First-principles data

formula	symmetry	case	functional	remark	result	observed
HfSnW2O10	Cm	-	rev-vdW-DF2	doubtful: it includes the strain energy of another functional's geometry	energy of formation -2.36 eV/atom	-
BiFe2AlO6	R3	neutral Bi vacancy, 40-atom simulation cell	AM05	-	theoretical gap between filled and empty levels 0.000 eV	-
ordered W0.5Mo0.5SeTe	Pmn21	two-dimensional crystal, thickness 1 layer	LDA	doubtful	electron affinity 4.77 eV	-
ScAlIn2O6	R3	-	GGA-PBEsol	-	elastic constant C33 249.9 GPa; elastic constant C44 75.07 GPa; highest zone-centre vibration of the computed cell 631.1 cm⁻¹; energy of mixing from ScIn3O6 and ScAl3O6 in the R3 structure 30.04 meV/atom; Poisson's ratio (Hill average) 0.316; longitudinal speed of sound in a polycrystal 7.026 km/s	-
ThGa2	I41/amd	under +1.6% of biaxial strain in the (001) plane	HSE03	-	theoretical gap between filled and empty levels 0.000 eV	-
Rb2MnS2	Ibam	Bi-for-Mn substitution, substitution level 1/6	PW91	not the ground state; doubtful: it includes the strain energy of another functional's geometry	substitution energy 2.21 eV	-
YNi2Si2	I4/mmm	(100) surface, 5.9 Å film	GGA-PBE	doubtful: it includes the strain energy of another functional's geometry	surface energy 1.82 J/m2	-
NbFe6Ge6	P6/mmm	-	GGA-PBE	-	volume 13.6 Å³/atom	volume 13.40 Å³/atom (diffraction)
Mg2Hf3O8	P63mc	Cu substituting for Mg (4-fold site), 1 in 4	GGA-PBEsol	doubtful	net spin moment of the cell 1 μB; largest spin moment on one atom 0.590 μB	-
ordered Mg0.5Zn1.5SnS1.5Se1.5	P31m	-	PBE+D3(BJ)	doubtful: the cell and its end members may not have kept one structure	energy of mixing from MgZnSSe and SnZnSSe in the P3m1 structure 53.84 meV/atom	-
ordered Sn0.5Ge0.5	P63mc	-	LDA	-	volume 27.7 Å³/atom	-
ordered Hf0.75Ti0.25SSe	P3m1	neutral Se vacancy (site 3 of 4), 48-atom simulation cell	PBE+D3(BJ)	-	mean outward shift of the defect site's first shell of neighbours 0.248 Å; largest shift of a host atom 0.268 Å	-
AgTaS3	Cmcm	neutral Ag vacancy, 30-site supercell, all Δμ = 0 relative to the elemental phases	r²SCAN	doubtful: it includes the strain energy of another functional's geometry	defect formation energy 0.56 eV	-
ordered Ge0.25Si0.75	P3m1	neutral Ge vacancy (site 1 of 3), 48-atom simulation cell	r2SCAN+rVV10	-	net spin moment of the cell 0.000 μB; largest spin moment on one atom 0.000 μB	-
ordered Ta0.5Nb0.5N	P-6m2	-	GGA-PBE	doubtful: it includes the strain energy of another functional's geometry	energy of formation -1.20 eV/atom	-
PtS	P42/mmc	(101) surface, 15.3 Å film	RPBE	-	ionization energy 5.34 eV	-
Si	-	(111) facet, 15.7 Å film with H-terminated surfaces	GGA-PBEsol	-	electron affinity 3.73 eV	-
fct FePt	-	(101) facet, 13.1 Å thin film	GGA-PBE	-	work function 4.92 eV	-
Sc6AlInN8	Cm	-	r²SCAN	-	mean electron mass 0.35 m_e	-
InTe	-	sheet	r²SCAN	-	electron affinity 3.95 eV	-
ordered In0.25Ga0.25Al0.5N	Cm	(010) facet, 4.8 Å thin film	HSE06@PBE	-	electron affinity 3.94 eV	-
ScAl2N3	P-3m1	-	HSE06	-	theoretical band gap 3.25 eV	-
ordered RbBSe1.25S1.75	P1	-	r²SCAN	-	mean distance from S to its nearest neighbour 1.899 Å	-
δ1-MoN	-	(11-20) facet, 4.3 Å thin film	GGA-PBE	-	surface energy 1.99 J/m2	-